Simulation summary

When cubic ScF₃ is calculated with GW (G₀W₀@PBE), the theoretical lowest direct bandgap is 11.63 eV.

When Zr₃S₂Se₂Te₂ in P3̄m1 (+1% equibiaxial strain in (0001)) is calculated with HSEsol, the theoretical lowest direct bandgap is 0.788 eV.

When CO₂-III is calculated with DD-r2SCANH, the theoretical lowest direct bandgap is 12.37 eV.

We ran HSE06+D3(BJ) on C₁₄H₁₆P₂S₆ in P1̄ (under 4 GPa) and found that its theoretical lowest direct bandgap is 0.955 eV.

When pseudobrookite-type MgTi₂O₅ (+1.8% [010]/[100] shear strain) is calculated with hybrid DFT (HSE06), the theoretical lowest direct bandgap is 4.495 eV. As measured, unstrained MgTi2O5 (Cmcm) has a band gap of 3.6 eV (298 K).

We ran DFT (r2SCAN) on Y₄Li₄Se₃STe₄ in Pm and found that its theoretical lowest direct bandgap is 2.230 eV.

When Na₂Mg₂AsP in P4̄m2 (in the Na₂Cd₂AsP lattice) is calculated with DFT (r2SCAN), the theoretical lowest direct bandgap is 1.722 eV.

We ran B1WC on Ag₂HgGeSe₄ in Pmn2₁ and found that its theoretical lowest direct bandgap is 0.154 eV.

When ScInTe₃ in Cmc2₁ is calculated with evGW0@r2SCAN, the theoretical lowest direct bandgap is 1.677 eV.

When S in P1̄ (under 1 GPa) is calculated with MS-B86bl, the theoretical lowest direct bandgap is 2.610 eV.

We ran sX-LDA on Pb2Cd2SSe3 in Cm and found that its theoretical lowest direct bandgap is 1.108 eV.

We ran DFT-PBEsol on B₄BiAsSb₂ in Amm2 (+0.8% equibiaxial strain in (001)) and found that its theoretical lowest direct bandgap is 0.407 eV.

When C9H7P3 in P-1 is calculated with DD-RSH-CAM, the theoretical lowest direct bandgap is 2.747 eV.

When C₄H₄O₂ in P1̄ is calculated with DFT (LDA), the theoretical lowest direct bandgap is 3.890 eV.

When BiAs₃Se₆ in P2₁/m (-1.5% equibiaxial strain in (001)) is calculated with DFT (r2SCAN), the theoretical lowest direct bandgap is 0.939 eV.

We ran HSE12 on Hf₂N₂Se in P6₃/mmc and found that its theoretical lowest direct bandgap is 3.101 eV and its median photon energy hν for optical transitions is 7.129 eV.

When rocksalt InN is calculated with HSEsol, the theoretical lowest direct bandgap is 1.799 eV. As measured, InN (P63mc) has a band gap of 0.7 eV (photoluminescence).

We ran PBE0@PBE on hexagonal Ge₂Bi₂Te₅ in P3̄m1 (-1.6% equibiaxial strain in (0001)) and found that its theoretical lowest direct bandgap is 1.609 eV.

We ran DD-RSH-CAM on MoSe₂ in P6̄m2 (under 0.5 GPa) and found that its theoretical lowest direct bandgap is 2.047 eV and its median photon energy hν for optical transitions is 4.504 eV. In the lab, MoSe2 (P63/mmc) at ambient pressure shows a smallest direct gap of 1.42 eV (bulk).

When NaTaO₃ in Cmmm is calculated with hybrid DFT (HSE06), the theoretical lowest direct bandgap is 4.444 eV and the direction-averaged hole mass mh (harmonic mean) is 1.962 mₑ. As measured, NaTaO3 (perovskite, Pnma) has a band gap of 4.0 eV (powder, solid-state synthesis at 850 °C).

When ramsdellite TiO2 in Pnma (+2.4% uniaxial strain along [001]) is calculated with SCAN0, the theoretical lowest direct bandgap is 5.318 eV. Experiment gives unstrained TiO2 (anatase, I41/amd) a smallest direct gap of 3.98 eV (experiment quoted from earlier work).

We ran HSE06+D3(BJ) on C₂₂H₁₈Cl₂N₂Pd in P1̄ (under 2 GPa) and found that its theoretical lowest direct bandgap is 3.737 eV.

When C₁₈H₁₀Cl₂O₂S₂ in P1̄ is calculated with DD-PBE0, the theoretical lowest direct bandgap is 2.940 eV. Experiment gives C18H10Cl2O2S2 (P-1) an optical gap of 2.08 eV (295 K, optical spectroscopy).

We ran HSE06+D3 on C₈H₂₆Ga₂N₄ in P1̄ and found that its theoretical lowest direct bandgap is 4.978 eV.

When Sn₃HfS₃Se₅ in P3m1 (-1% equibiaxial strain in (0001)) is calculated with hybrid DFT (HSE06), the theoretical lowest direct bandgap is 1.637 eV and the median photon energy hν for optical transitions is 5.378 eV.

We ran hybrid DFT (HSE06) on AuAlGeSe₄ in I4̄ (in the AuAlSiSe₄ lattice) and found that its theoretical lowest direct bandgap is 1.929 eV, its VRH shear modulus G is 22.26 GPa, its modulus of elasticity (Hill average) is 57.07 GPa, its stiffness matrix element C11 is 61.77 GPa, its stiffness matrix element C12 is 30.04 GPa and its stiffness matrix element C13 is 36.14 GPa.

We ran CAM-B3LYP on SO2 in P21 (at 0.5 GPa) and found that its theoretical lowest direct bandgap is 8.182 eV.

We ran hybrid DFT (HSE06) on Sr2Ca4SeTe5 in C2/m (+1% uniaxial strain along [010]) and found that its theoretical lowest direct bandgap is 2.988 eV, its direction-averaged hole mass mh (harmonic mean) is 0.367 mₑ, its E_strained − E_unstrained is 0.528 meV/atom and its uniaxial stress (tension positive) is 0.547 GPa.

We ran HSE06+D3(BJ) on C₂₈H₁₅N₅ in P1̄ (under 2 GPa) (remark: doubtful: the cell isn't fully relaxed) and found that its theoretical lowest direct bandgap is 0.432 eV.

We ran hybrid DFT (HSE06) on FrKLaAgCl₆ in F4̄3m and found that its theoretical lowest direct bandgap is 5.513 eV and its median photon energy hν for optical transitions is 10.41 eV.

We ran r2SCAN+rVV10 on C₇H₇NO₂Se₄ in P2₁/c (in the C₇H₇NO₂S₄ lattice) and found that its theoretical lowest direct bandgap is 1.492 eV.

We ran HSE06@PBE on B3 MgTe (+0.5% equibiaxial strain in (110)) and found that its theoretical lowest direct bandgap is 3.179 eV. Measurements on unstrained MgTe (F-43m) find a band gap of 3.6 eV.